Computed values

According to r²SCAN, BaTiTeO6 (space group P-31c) has a static relative permittivity of 12.8. At the r2SCAN+rVV10 and HSE06 level, RuOF2 (space group Immm) shows a static relative permittivity of 25.5. At the r²SCAN level, RhVO4 (space group Cmcm) shows a static relative permittivity of 9.7. At the r2SCAN and r2SCAN+rVV10 level, yellow-phase CsSnI3 (space group Pnma) shows a static relative permittivity of 20.5. At the r²SCAN level, HfTiO4 (space group P21212) shows a static relative permittivity of 62.4. Measurements on HfTiO4 (alloy, Pbcn) find a static permittivity of 33 (293 K, dielectric measurement at 1 kHz). At the r2SCAN+U and HSE06 level, NaNiAsO4 (space group R-3) shows a static relative permittivity of 9.6. According to r2SCAN+U and HSE06, Fe2O2(TeO3) (space group P2_1/c) has a static relative permittivity of 17.3. According to r²SCAN, rhombohedral BiAlO3 has a static relative permittivity of 47.6. When it is measured, the static permittivity is 94.2 (rhombohedral, ceramic, 298 K). According to r²SCAN, C-type Sc2O3 has a static relative permittivity of 15.6. Measurements on Sc2O3 (Ia-3) find a static permittivity of 14 (bixbyite). At the r²SCAN level, SrInF5 (space group C2/c) shows a static relative permittivity of 6.3. At the r²SCAN level, La3Y5O12 (space group P1) shows a static relative permittivity of 14.8. According to r2SCAN and r2SCAN+rVV10, NaGaTe2 (space group I4/mcm) has a static relative permittivity of 16.1. At the r²SCAN level, YSbO4 (space group P-1) shows a static relative permittivity of 13.9. At the r²SCAN level, AgGeBO4 (space group I-4) shows a static relative permittivity of 7.4. According to r²SCAN, γ-Li3PS4 has a static relative permittivity of 6.3. At the r²SCAN level, AgSbTeO6 (space group P-31c) shows a static relative permittivity of 8.8. According to r²SCAN, BaZnV2O7 (space group P2_1/c) has a static relative permittivity of 11.6. According to r²SCAN, skutterudite Co2Ge3S3 (space group R-3) has a static relative permittivity of 22.0. At the r2SCAN and r2SCAN+rVV10 level, RhSeF (space group P3m1) shows a static relative permittivity of 15.4. At the r2SCAN+U and HSE06 level, MgVF6 (space group P-1) shows a static relative permittivity of 6.2. According to r2SCAN and r2SCAN+rVV10, BaTeS2 (space group Imm2) has a static relative permittivity of 9.0. At the r²SCAN level, ZnAlPSe (space group R3m) shows a static relative permittivity of 9.5. At the r²SCAN level, MgZn2O3 (space group Cc) shows a static relative permittivity of 7.6. At the r²SCAN level, CaY2SnO6 (space group R3) shows a static relative permittivity of 12.6. At the r²SCAN level, ZnIr2Se4 (space group Fd-3m) shows a static relative permittivity of 13.6. At the r2SCAN and HSE06 level, Sr2Cu(SeO3)2Cl2 (space group P2_1/c) shows a static relative permittivity of 11.5. At the r²SCAN level, NaGaO2 (space group R-3m) shows a static relative permittivity of 10.1. At the r²SCAN level, Ca3SiO4Cl2 (space group P2_1/c) shows a static relative permittivity of 8.2. According to r2SCAN and r2SCAN+rVV10, SbOF (space group Pbca) has a static relative permittivity of 13.5. At the r²SCAN level, Ti3Sn7O20 (space group Cmmm) shows a static relative permittivity of 21.7. According to r²SCAN, Ba2NdSbO6 (space group R-3) has a static relative permittivity of 22.2. According to r2SCAN+U and HSE06, CuNi2AsO6 (space group R3) has a static relative permittivity of 18.5.